How well do first-principles methods describe Ba5Nb4O15 (P-3m1)?

Band gap: experiment: 3.59 eV (powder, UV-vis diffuse reflectance) | calculated: G₀W₀@r2SCAN, on the r2SCAN structure 4.51 eV; PBEsol with its own U and V, on the r2SCAN structure 3.70 eV; LAK, on the r2SCAN structure 3.35 eV; RPBE 2.77 eV; HLE17, on the r2SCAN structure 2.95 eV; DFT (LDA) 2.74 eV; N12-SX 4.29 eV; mTASK, on the r2SCAN structure 3.89 eV; BEEF-vdW 2.80 eV; optB88-vdW 2.74 eV; GW (G₀W₀@r2SCAN) 4.50 eV; PBE0 5.01 eV; DFT-PBE 2.76 eV; DFT-HSE06 4.15 eV
Lattice constant c: experiment: 11.778 Å (5H) | calculated: DFT (LDA) 11.59 Å; DFT-HSE06 11.81 Å; DFT-PBE 11.91 Å; optB86b-vdW 11.78 Å; vdW-DF2 12.09 Å; AM05 11.78 Å; LAK 11.93 Å; DFT-r2SCAN 11.82 Å; SCAN 11.79 Å; optB88-vdW 11.82 Å; PBE+D3 11.8 Å; DFT-PBEsol 11.72 Å; PBE0 11.81 Å; HSEsol 11.68 Å
Direct gap: experiment: 3.9 eV (smallest direct gap, powder, diffuse reflectance) | calculated: DFT-PBE 2.77 eV; DFT-r2SCAN 3.23 eV; PBE+D3 2.81 eV; DFT (LDA) 2.78 eV; QSGW with the vertex, on the r2SCAN structure 5.21 eV; DFT-HSE06 4.17 eV; revPBE+D3 2.83 eV; rev-vdW-DF2 2.78 eV; r2SCAN+D3(BJ) 3.24 eV; DFT-PBEsol 2.79 eV; GW (G₀W₀@r2SCAN) 4.50 eV; RPBE 2.77 eV; mBJ, on the r2SCAN structure 3.52 eV; PBE0 5.02 eV